Calculated properties

Stillinger-Weber (force field) gives an atomically thin sheet of ordered MoTe1.5S0.5 (in-plane εxx = εyy = +4.8%) (remark: without LO-TO splitting) a top zone-centre optical mode of 444 cm-1. PBEsol predicts that Li4NH (space group I41/a) (+1% biaxial strain in the (100) plane) (remark: without LO-TO splitting) has a top zone-centre optical mode of 910 cm-1. In the lab, unstrained Li4NH (I41/a) shows a highest zone-centre phonon of 775 cm⁻¹ (powder, Raman spectroscopy).